Computed values

SnSi$_5$C$_6$ in P3m1 / PBE+D3 / formation energy 0.04 eV/atom
NiAgAl$_3$ in P3m1 / LDA / volume 14.9 Å³/atom
grattarolaite (Fe$_3$PO$_7$) / MACE-MPA-0 (machine-learned potential) (remark: not the ground state) / volume 12.3 Å³/atom [lab value: volume 11.54 Å³/atom (diffraction)]
Ge$_2$SbVO$_6$ in Amm2 / PBE / formation energy -1.46 eV/atom
CsBrF in I4/mmm, +0.75% biaxial strain in the (001) plane / PBEsol / volume 30.3 Å³/atom
GaAlN$_2$ in P3m1, -1% [0001] uniaxial strain / PBEsol / energy relative to the unstrained cell 1.188 meV/atom / uniaxial stress, positive in tension -3.370 GPa
YLaSi$_2$O$_7$ in C2 / r2SCAN (remark: doubtful) / hole mass (harmonic mean over directions) 2.422 m_e
Co3Ni5Si8 in Pm, -2% uniaxial strain along [001] / SevenNet-l3i5 (machine-learned potential) / volume 12.0 Å³/atom
HfSiC2 in P63mc / PBEsol / electron effective mass 0.49 m_e
CaF2 in Fm-3m / HSE06 / calculated smallest direct gap 9.684 eV [lab value: smallest direct gap 12.1 eV (far-UV reflectance)]
tetragonal WO3 in P4/ncc / PET-MAD-S 1.6 (machine-learned potential) / energy relative to the Pbcm structure 4.02 meV/atom
Ta$_2$O$_5$ in Pmmn / PBEsol / calculated smallest direct gap 2.857 eV [lab value: Ta2O5 (Amm2): band gap 4.0 eV (powder, diffuse reflectance)]